Simulation summary

crystal & space group & case & theory & volume per atom [Å3/atom] & experiment \\
\hline
D023 Al3Hf & - & biaxially strained by +3% in the (110) plane & GGA-PBEsol & 18 & - \\
AgHg2InY4 & R-3m, rhombohedral & - & GGA-PBEsol & 25 & - \\
Ni & - & - & PBE+D2 & 10 & volume 10.94 Å³/atom (diffraction) \\
N3NbTa2 & P-6, hexagonal & - & revPBE & 12 & - \\